Simulation summary

| crystal | symmetry | lab value | method | result |
|---|---|---|---|---|
| Ti3Cu3NbTa | P4mm, No. 99 | - | PET-OMAD-S (machine-learned potential) | C44 61.40 GPa; Voigt-Reuss-Hill Poisson ratio ν_VRH 0.403 |
| ZnP2 | P63/mmc | ZnP2 (P41212): shear modulus 39.3 GPa (single crystal, ultrasonic velocities) | MACE-MPA-0 (machine-learned potential) | G_VRH 10.10 GPa; aggregate Young's modulus Y (VRH) 28.39 GPa; C11 91.39 GPa; C12 46.47 GPa; C13 24.26 GPa; C33 79.66 GPa |